Computed values

NbZr2AlO8 (I-4), [001] axis strained uniaxially by -1%; GGA-PBEsol (remark: doubtful); hole mass (harmonic mean over directions) 1.713 m_e
CoZnO2 (P3m1), -2.4% biaxial strain in the (0001) plane; GGA-PBEsol; net moment 0.72 μB/atom
ordered Ti0.5Hf0.5O2 (Cmmm); GGA-PBEsol (remark: without LO-TO splitting); top optical phonon 800 cm-1
ZnSe (P6_222); PBE+D3(BJ); calculated band gap 0.71 eV; vs lab value: ZnSe (cubic, F-43m): band gap 2.67 eV (300 K)
BN (F-43m), +3% uniaxial strain along [111]; CHGNet 0.3.0 (machine-learned potential) (remark: without LO-TO splitting); top optical phonon 787 cm-1; vs lab value: unstrained BN (zinc blende, F-43m): highest zone-centre phonon 1055 cm⁻¹ (UV Raman)
Bi2S3, sheet, lattice parameters set to Bi2Se3 values; r²SCAN; electron affinity 5.70 eV
o-P2O5; GGA-PBEsol; mean electron mass 0.55 m_e
ordered Sn0.25Ge0.75Se (Pm), [100] axis strained uniaxially by -1%; GW (G₀W₀@PBEsol); calculated band gap 0.79 eV
baddeleyite-type TaNO, [100] axis strained uniaxially by +1%; GGA-PBE; mean electron mass 0.93 m_e
Fe2Sb3O7 (Cmc2_1); PBE+U; energy of formation -1.53 eV/atom
ordered CdSe0.75Te0.25 (P3m1), +1.2% equibiaxial strain in (0001); PET-OMAD-S (machine-learned potential); volume 30.0 Å³/atom
NbP (P-6m2); r²SCAN; density 6.437 g/cm³; mean distance to the nearest neighbour 2.542 Å; lattice constant a 3.332 Å; lattice constant c 3.323 Å; mean distance from the Nb site to its 6 nearest neighbours 2.542 Å; vs lab value: NbP (tetragonal, I41md): density 6.5 g/cm³ (298 K)